1. tetragonal Ba₂ZrTiO₆ (P4/mmm, No. 123): HSE calculated E_g 3.12 eV; vs experimental value: Ba2ZrTiO6 (alloy, Pm-3m): band gap = 3.3 eV (diffuse reflectance)
2. monoclinic CTe₃O (Cm, No. 8): rev-vdW-DF2 calculated E_g 0.00 eV
3. MoSe3 (Imma): GGA-PBEsol calculated E_g 0.00 eV
4. antiperovskite Na₃OCl, biaxially strained by -2% in the (111) plane: HSE06@PBE calculated E_g 3.73 eV